According to PBEsol, CoNi3Al4 in Pmmm (+1% biaxial strain in the (100) plane) has a DOS within ~0.2 eV of E_F of 0.482 states/eV per atom, a strain energy per atom of 0.891 meV/atom and a direction-averaged in-plane stress σ_ip (positive for tension) of 1.772 GPa.
At the PBEsol level, Fe3Al2 in Fdd2 (-1.6% biaxial strain in the (010) plane) shows a volume per atom of 11.8 Å³ per atom.
At the BEEF-vdW level, SnBiAs2 in R3m, #160 shows a DOS within ~0.2 eV of E_F of 0.557 states/eV per atom and a Fermi velocity averaged over the Fermi surface of 5.182 10⁵ m/s.
According to r2SCAN+D3(BJ), W2Mo2S2Te5Se in Cm, #8 (+1.5% equibiaxial strain in (001)) has a calculated band gap E_g of 0.70 eV.
At the PET-OMat-S (machine-learned potential) level, Rh4Ni in R-3m, #166 shows a volume per atom of 13.5 Å³ per atom.
According to TPSSh, CdMgO2 in Cmc21, #36 has a calculated band gap E_g of 1.46 eV.
In the lab, Fe0.6Ni0.4 (alloy, Fm-3m) shows a saturation moment per atom of 1.673 μB (5 K, SQUID magnetometry). According to HSE06, Fe3Ni2 in P4/mmm, #123 has a magnetic moment per atom of 2.08 μ_B/atom.
At the PBEsol level, LaV2Si2C in P4/mmm, #123 shows a DOS within ~0.2 eV of E_F of 0.611 states/eV per atom.